Calculated properties

* cubic KTO: r2SCAN+D4 G_iso 136 GPa, isotropic Young's modulus 337 GPa, effective isotropic Poisson ratio 0.234, elastic stiffness c11 468 GPa, elastic stiffness c12 82.8 GPa, elastic stiffness c13 82.8 GPa [lab value: shear modulus = 124 GPa, Young's modulus = 316 GPa, Poisson's ratio = 0.27, C11 = 393.6 GPa, C12 = 102.7 GPa (cubic perovskite, single crystal, Brillouin scattering)]
* AlB2-type CrB2 in P6/mmm: vdW-DF-cx G_iso 194 GPa, isotropic Young's modulus 468 GPa, effective isotropic Poisson ratio 0.206, elastic stiffness c11 617 GPa, elastic stiffness c12 144 GPa, elastic stiffness c13 115 GPa [lab value: shear modulus = 175 GPa (single crystal, 300 K, rectangular parallelepiped resonance), Young's modulus = 540 GPa, Poisson's ratio = 0.206 (single crystal, 300 K, rectangular parallelepiped resonance), C11 = 583.7 GPa (single crystal, 300 K, rectangular parallelepiped resonance), C12 = 117.3 GPa (single crystal, 300 K, rectangular parallelepiped resonance), C13 = 119.7 GPa (single crystal, 300 K, rectangular parallelepiped resonance)]
* LiYF4 in I41/a: B3LYP G_iso 35.9 GPa, isotropic Young's modulus 94.0 GPa, effective isotropic Poisson ratio 0.311, elastic stiffness c11 123 GPa, elastic stiffness c12 52.6 GPa, elastic stiffness c13 60.1 GPa [lab value: shear modulus = 32 GPa, Young's modulus = 75 GPa, Poisson's ratio = 0.32, C11 = 121 GPa (ultrasonic), C12 = 60.9 GPa (single crystal), C13 = 52.6 GPa (ultrasonic)]
* cubic Y2O3 in Ia-3: HSEsol G_iso 69.6 GPa, isotropic Young's modulus 182 GPa, effective isotropic Poisson ratio 0.307, elastic stiffness c11 234 GPa, elastic stiffness c12 119 GPa, elastic stiffness c13 119 GPa [lab value: shear modulus = 66.3 GPa (cubic), Young's modulus = 170 GPa (ceramic), Poisson's ratio = 0.3 (polycrystal, 99.99% dense, ultrasonic pulse-echo), C11 = 233 GPa (cubic, single crystal, 298 K), C12 = 112 GPa (cubic)]
* chalcopyrite cadmium germanium arsenide: MS2 G_iso 30.8 GPa, isotropic Young's modulus 79.2 GPa, effective isotropic Poisson ratio 0.286, elastic stiffness c11 92.1 GPa, elastic stiffness c12 47.5 GPa, elastic stiffness c13 48.9 GPa [lab value: shear modulus = 29.5 GPa, Young's modulus = 76 GPa, Poisson's ratio = 0.32, C11 = 98 GPa (single crystal), C12 = 59.6 GPa (chalcopyrite, single crystal, 290 K, ultrasonic wave velocity), C13 = 59.6 GPa (single crystal)]
* manganese tungstate in P2/c: HSE06 G_iso 49.5 GPa, isotropic Young's modulus 132 GPa, effective isotropic Poisson ratio 0.335, elastic stiffness c11 206 GPa, elastic stiffness c12 88.5 GPa, elastic stiffness c13 107 GPa
* EuIrGe₃ in I4mm: B3LYP G_iso 38.5 GPa, isotropic Young's modulus 100 GPa, effective isotropic Poisson ratio 0.298, elastic stiffness c11 147 GPa, elastic stiffness c12 40.5 GPa, elastic stiffness c13 54.9 GPa
* Ti3GeC2 in P63/mmc: HSE06 G_iso 146 GPa, isotropic Young's modulus 350 GPa, effective isotropic Poisson ratio 0.201, elastic stiffness c11 397 GPa, elastic stiffness c12 105 GPa, elastic stiffness c13 96.5 GPa [lab value: shear modulus = 142 GPa (300 K, ultrasonic pulse echo), Young's modulus = 340 GPa (300 K, ultrasonic pulse echo), Poisson's ratio = 0.19 (300 K, ultrasonic pulse echo)]
* wurtzite aluminum nitride: revPBE G_iso 119 GPa, isotropic Young's modulus 294 GPa, effective isotropic Poisson ratio 0.238, elastic stiffness c11 364 GPa, elastic stiffness c12 122 GPa, elastic stiffness c13 93.6 GPa [lab value: shear modulus = 126 GPa (ceramic, hot-pressed), Young's modulus = 310 GPa (hexagonal), Poisson's ratio = 0.24 (ceramic), C11 = 410 GPa (wurtzite, 300 K), C12 = 148.4 GPa (wurtzite), C13 = 100 GPa]
* barium manganese fluoride in Cmc2₁: MS2 G_iso 22.0 GPa, isotropic Young's modulus 58.5 GPa, effective isotropic Poisson ratio 0.328, elastic stiffness c11 136 GPa, elastic stiffness c12 39.4 GPa, elastic stiffness c13 58.8 GPa
* rubidium tetrachlorocuprate in Cmce: PBE G_iso 6.96 GPa, isotropic Young's modulus 17.8 GPa, effective isotropic Poisson ratio 0.276, elastic stiffness c11 33.7 GPa, elastic stiffness c12 9.1 GPa, elastic stiffness c13 9.2 GPa
* Ni2Si in Pnma: LDA G_iso 73.2 GPa, isotropic Young's modulus 199 GPa, effective isotropic Poisson ratio 0.359, elastic stiffness c11 286 GPa, elastic stiffness c12 179 GPa, elastic stiffness c13 172 GPa [lab value: Young's modulus = 160.88 GPa]